Simulation summary

InS [R-3m], +3% shear strain between [11-20] and [0001]; rVV10; total energy per atom referenced to zero strain: 0.738 meV atom⁻¹; shear stress τ: 0.285 GPa
ordered In₀.₇₅Al₀.₂₅As₀.₅Sb₀.₅ [No. 35], +1% uniaxial strain parallel to [010]; HSE06; calculated direct gap E_g,dir: 0.474 eV; total energy per atom referenced to zero strain: 0.717 meV atom⁻¹; uniaxial tensile stress (negative in compression): 0.761 GPa
C₂HgN₂Te₂ [No. 14]; LDA; atomic volume: 24 Å³/atom
Y₆MoO₁₂ [No. 148], -3% uniaxial strain parallel to [11-20]; LDA; calculated band gap: 2.3 eV
TiGaAl [No. 187]; PET-OMAD-S (machine-learned potential); atomic volume: 15 Å³/atom
CaCu₂P₂ [No. 164]; PBEsol; electronic DOS in a window of about ±0.2 eV centered on the Fermi energy: 0.678 states/eV per atom; Voigt–Reuss–Hill shear modulus: 29.39 GPa; Young's modulus E in the Hill approximation: 79.39 GPa; C11: 129.6 GPa; C12: 63.51 GPa; C13: 76.53 GPa
YAuSn [No. 186]; HISS+SOC; electronic DOS in a window of about ±0.2 eV centered on the Fermi energy: 0.117 states/eV per atom
gamma-TiAl [P4/mmm]; optB88-vdW (remark: without LO-TO splitting); highest optical phonon frequency at Γ: 300 cm^-1
Ca₄Cu₄As₂BiSb [No. 44]; PBEsol (remark: doubtful: the cell and its end members may not have kept one structure); ΔE_mix vs. P-6m2 Ca₂Cu₂AsSb and P-6m2 Ca₂Cu₂AsBi: -0.368 meV atom⁻¹
Cd₃Sc₃As₃SeS₂ [No. 8]; PBE0; atomic volume: 27 Å³/atom
Ba₂SrIn₂As₄ [No. 12]; PBEsol; bulk modulus: 41 GPa
MoTaSe₄ [No. 187]; HSE06+D3(BJ); frequency of the lowest Γ-point optical mode (negative values denote imaginary frequencies): 29.25 cm^-1
LiSbTe₂ [No. 166]; PBEsol; formation enthalpy: -0.4 eV per atom
MgYCu₂ [No. 194]; r²SCAN; electronic DOS in a window of about ±0.2 eV centered on the Fermi energy: 0.718 states/eV per atom; Voigt–Reuss–Hill shear modulus: 31.19 GPa; Young's modulus E in the Hill approximation: 82.39 GPa; C11: 115.0 GPa; C12: 56.15 GPa; C13: 58.01 GPa
CsAu₃Te₂ [No. 164]; rMS-RPBEl; formation enthalpy: -0.5 eV per atom
Ba₂Cu₂CoO₂S₂ [No. 139], at 6 GPa; HSE06; largest local magnetic moment (spin contribution): 2.413 μB; vs experiment: Ba2Cu2CoO2S2 (I4/mmm) at ambient pressure: ordered moment = 4.45 μB (for Co, powder neutron diffraction)